DFT results

compound & space group & case & functional & remark & result & lab value \\
\hline
MgSiAs2 & P3m1 & - & DFT (PBE) & - & calculated band gap 0.00 eV & MgSiAs2 (I-42d): optical gap = 1.83 eV (at an unstated temperature) \\
Ga2AlN3 & #156 & - & DFT (PBEsol) & - & volume 11.1 Å³ per atom & - \\
Sr2CaMoO6 & #225 & at 2 GPa & MACE-MPA-0 (machine-learned potential) & - & volume 14.2 Å³ per atom & Sr2CaMoO6 (P21/c) at ambient pressure: volume = 13.79 Å³/atom (diffraction) \\
Ni3Ru4 & #12 & - & r2SCAN+rVV10 & doubtful: it includes the strain energy of another functional's geometry & formation energy 0.12 eV per atom & - \\
ordered GaSe0.5S0.5 & - & 2D slab & SCAN & - & lowest optical phonon at the zone centre (negative if imaginary) 65.61 cm⁻¹ & - \\
Rb2CuBiCl6 & P4/mmm & - & DFT (PBE) & - & volume 30.5 Å³ per atom & - \\
Rb2SnAs2 & #72 & - & PET-MAD-S 1.6 (machine-learned potential) & - & volume 37.0 Å³ per atom & volume = 36.15 Å³/atom (diffraction) \\
Al3Se2S & - & sheet & DFT (PBE) & - & electron affinity 3.90 eV & - \\
Ag14Mn2O9 & #143 & - & DFT (r2SCAN) & - & magnetic moment 0.00 μB per atom & - \\
MgAuF3 & #221 & - & DFT (PBEsol) & - & density 7.628 g/cm³; mean distance to the nearest neighbour 2.126 Å; lattice constant a 3.927 Å; mean distance from the Au site to its 12 nearest neighbours 2.777 Å & - \\
ordered InGa0.5Al0.5S3 & #8 & - & SevenNet-0 (machine-learned potential) & - & volume 23.7 Å³ per atom & - \\
GaAlO3 & #155 & R32 order with 12% unlike pairs & HSE06@PBE & - & calculated band gap 5.78 eV & GaAlO3 (alloy, R-3c): band gap = 6.45 eV (film, XPS energy-loss onset) \\
ScZnInO4 & #160 & - & mBJ & - & hole mass (harmonic mean over directions) 2.132 m_e & - \\
CoPd3Ni2 & #38 & +2% biaxial strain in the (001) plane & DFT (PBE) & - & density of states within about 0.2 eV of the Fermi level 1.553 states/eV per atom; spin polarisation near the Fermi level -80.45 %; largest spin moment on one atom 2.046 μB; energy relative to the unstrained cell 8.259 meV/atom; mean in-plane stress, positive in tension 4.756 GPa & - \\
MoRu & P-6m2 & +2% uniaxial strain along [11-20] & DFT (PBEsol) & - & density of states within about 0.2 eV of the Fermi level 0.932 states/eV per atom; mean Fermi velocity 4.909 10⁵ m/s; energy relative to the unstrained cell 4.929 meV/atom; uniaxial stress, positive in tension 5.334 GPa & - \\
CdMnTe2 & #8 & +1.5% shear strain between [100] and [010] & HSEsol & - & largest spin moment on one atom 4.422 μB & - \\
BaMg2P2 & P-3m1 & - & PET-OMat-S+D3(BJ) (machine-learned potential) & - & formation energy -0.95 eV per atom & - \\
Bi & - & 2D slab & DFT (LDA) & - & electron affinity 3.67 eV & - \\
NaMn7O7F & #156 & - & DFT (r2SCAN) & not the ground state & magnetic moment 2.19 μB per atom & - \\
CdSiSb2 & P4/mmm & - & DFT (PBEsol) & - & formation energy 0.29 eV per atom & - \\
rock-salt HfC & Fm-3m & at 5 GPa & DFT (PBE) & - & density of states within about 0.2 eV of the Fermi level 0.133 states/eV per atom & - \\
W2MoSi6 & #21 & at 5 GPa & DFT (LDA) & - & calculated band gap 0.00 eV & - \\
In3GaSbAs3 & Pmm2 & -1% biaxial strain in the (001) plane & DFT (LDA) & - & volume 27.7 Å³ per atom & - \\
NbSn2S6 & #164 & - & PET-OMAD-S (machine-learned potential) & doubtful: it includes the strain energy of another functional's geometry & formation energy -0.61 eV per atom & - \\
FeB2 & #62 & +2% biaxial strain in the (010) plane & PET-OMat-S+D3(BJ) (machine-learned potential) & - & volume 7.3 Å³ per atom & unstrained FeB2 (P6/mmm): volume = 8.12 Å³/atom (diffraction) \\
ordered TiSi0.5Ge1.5 & #21 & - & DFT (PBEsol) & - & lattice constant a 4.933 Å; lattice constant b 8.449 Å; lattice constant c 8.675 Å; density 6.278 g/cm³; mean distance to the nearest neighbour 2.575 Å; shortest distance from Ge to its first shell of neighbours 2.559 Å & - \\
Sc2Ba2CuO6 & #139 & - & DFT (r2SCAN) & doubtful: it includes the strain energy of another functional's geometry & formation energy -2.67 eV per atom & - \\
ordered Ta0.25Nb0.75P & #6 & - & MACE-MPA-0 (machine-learned potential) & without LO-TO splitting & highest zone-center phonon 354 cm⁻¹ & - \\
MgHf2O5 & #63 & - & LAK & doubtful: it includes the strain energy of another functional's geometry & formation energy -3.70 eV per atom & - \\
Pb3Si5 & #21 & - & DFT (LDA) & - & formation energy 0.31 eV per atom & - \\
GeSi2O6 & C2 & - & PET-MAD-S 1.6 (machine-learned potential) & - & volume 13.0 Å³ per atom & - \\
chalcopyrite MgSiN2 & I-42d & +3% uniaxial strain along [110], other dimensions held & DFT (PBEsol) & - & energy relative to the unstrained cell 8.869 meV/atom; uniaxial stress, positive in tension 8.939 GPa & - \\